With DFT (PBEsol), we obtain for SrCuZnGe2 [I-4m2] (+1.5% biaxial strain in the (001) plane) a unit-cell edge length a of 4.279 Å, a unit-cell edge length c of 10.37 Å, a mass density of 6.330 g/cm^3, a ⟨dNN⟩ of 2.671 Å, a minimum first-shell distance around Cu of 2.519 Å and a distance from copper to the furthest atom in its first coordination sphere of 2.519 Å.

Calculations on Ag3CdNiSe4 [P-43m] with DFT (PBE) yield a unit-cell edge length a of 6.112 Å, a mass density of 5.895 g/cm^3, a ⟨dNN⟩ of 2.566 Å, a minimum first-shell distance around Se of 2.498 Å and a distance from selenium to the furthest atom in its first coordination sphere of 2.795 Å.

With rev-vdW-DF2, we obtain for 2H-PbI2 [P-3m1] a unit-cell edge length a of 4.572 Å, a unit-cell edge length c of 7.019 Å, a mass density of 6.025 g/cm^3, a ⟨dNN⟩ of 3.250 Å, a minimum first-shell distance around I of 3.250 Å and a distance from iodine to the furthest atom in its first coordination sphere of 3.250 Å. In the lab, it shows a = 4.54 Å and a density of 6.16 g/cm³ (specific gravity).

Calculations on LiInSn2O6 [Pmm2] with DFT (PBEsol) yield a unit-cell edge length a of 3.453 Å, a b-axis length of 7.924 Å, a unit-cell edge length c of 5.038 Å, a mass density of 5.483 g/cm^3, a ⟨dNN⟩ of 2.005 Å and a minimum first-shell distance around O of 1.935 Å.

With DFT (r2SCAN), we obtain for Tl₂CO₃ [#193] a unit-cell edge length a of 5.701 Å, a unit-cell edge length c of 7.099 Å, a mass density of 7.793 g/cm^3 and a ⟨dNN⟩ of 1.824 Å. When Tl2CO3 (monoclinic, C2/m) is measured, the density is 7.11 g/cm³ (298 K).

With DFT (PBEsol), we obtain for BaBrI [F-43m] (at 4 GPa) a unit-cell edge length a of 7.610 Å, a mass density of 5.186 g/cm^3, a ⟨dNN⟩ of 3.295 Å, a minimum first-shell distance around I of 3.295 Å, a distance from iodine to the furthest atom in its first coordination sphere of 3.295 Å and a ΔV/V of -11.56 %. Measurements on BaBrI (Pnma) find a density of 5.2 g/cm³ (single crystal, Eu-doped).

With DFT (PBE), we obtain for Co₂SSb₂O [#6] (+0.75% isotropic strain within the (010) plane) a unit-cell edge length a of 4.736 Å, a b-axis length of 3.547 Å, a unit-cell edge length c of 5.764 Å, a mass density of 7.024 g/cm^3, a ⟨dNN⟩ of 2.226 Å and a minimum first-shell distance around S of 2.224 Å.

With DFT (PBE), we obtain for ilmenite TiFeO3 [R-3] (+1% biaxial strain in the (0001) plane) a unit-cell edge length a of 5.141 Å, a unit-cell edge length c of 13.96 Å, a mass density of 4.730 g/cm^3, a ⟨dNN⟩ of 1.947 Å, a minimum first-shell distance around Ti of 1.916 Å and a distance from titanium to the furthest atom in its first coordination sphere of 2.104 Å. As measured, unstrained TiFeO3 (ilmenite, R-3) has a density of 4.7 g/cm³ (from specific gravity). As measured, unstrained TiFeO3 (R-3) has a = 5.086, c = 14.077 Å (powder X-ray diffraction).

With PBE+D3(BJ), we obtain for orthorhombic CuSe a unit-cell edge length a of 3.870 Å, a b-axis length of 7.040 Å, a unit-cell edge length c of 16.86 Å, a mass density of 6.182 g/cm^3, a ⟨dNN⟩ of 2.346 Å and a minimum nearest-neighbour distance for Cu of 2.281 Å. In experiments on CuSe (klockmannite (α), P63/mmc), the density is 5.99 g/cm³.

Calculations on In₅GaAs₂P₄ [#1] (-1% strain applied along the [010] axis) with DFT (PBEsol) yield a unit-cell edge length a of 6.812 Å, a b-axis length of 7.102 Å, a unit-cell edge length c of 7.177 Å, a mass density of 5.045 g/cm^3, a ⟨dNN⟩ of 2.477 Å and a minimum first-shell distance around P of 2.364 Å.

Calculations on BrF₃ [#36] with r2SCAN+D3(BJ) (remark: doubtful) yield a unit-cell edge length a of 5.204 Å, a b-axis length of 7.402 Å, a unit-cell edge length c of 6.257 Å, a ⟨dNN⟩ of 1.843 Å and a minimum first-shell distance around Br of 1.772 Å. In experiments on it, a = 5.315, b = 7.305, c = 6.624 Å (diffraction, on the paper's own axes).

Calculations on Ge₄SSe₂Te [#6] (+3.6% strain applied along the [100] axis) with rev-vdW-DF2 yield a unit-cell edge length a of 4.610 Å, a b-axis length of 3.871 Å, a unit-cell edge length c of 10.97 Å, a mass density of 5.158 g/cm^3, a ⟨dNN⟩ of 2.559 Å and a minimum first-shell distance around Ge of 2.421 Å.

Calculations on Ag11CuSn4 [Pmm2] with DFT (PBE) yield a unit-cell edge length a of 4.795 Å, a b-axis length of 6.059 Å, a unit-cell edge length c of 10.49 Å, a mass density of 9.399 g/cm^3, a ⟨dNN⟩ of 2.952 Å and a minimum first-shell distance around Sn of 2.936 Å.

With DFT (PBEsol), we obtain for PbBr₂ [#136] (-1% isotropic strain within the (001) plane) a unit-cell edge length a of 6.979 Å, a unit-cell edge length c of 4.575 Å, a mass density of 5.470 g/cm^3, a ⟨dNN⟩ of 2.984 Å, a minimum first-shell distance around Br of 2.984 Å and a distance from bromine to the furthest atom in its first coordination sphere of 3.006 Å. Experimentally, unstrained PbBr2 (lead chloride type, Pnma) has a density of 6.6 g/cm³.

Calculations on Ga₄As₃N [#215] with DFT (PBEsol) yield a unit-cell edge length a of 5.369 Å, a mass density of 5.554 g/cm^3 and a ⟨dNN⟩ of 2.199 Å.

With DFT (PBE), we obtain for DyCr₄Fe₂Ga₆ [#71] a unit-cell edge length a of 5.008 Å, a b-axis length of 8.659 Å and a unit-cell edge length c of 8.792 Å.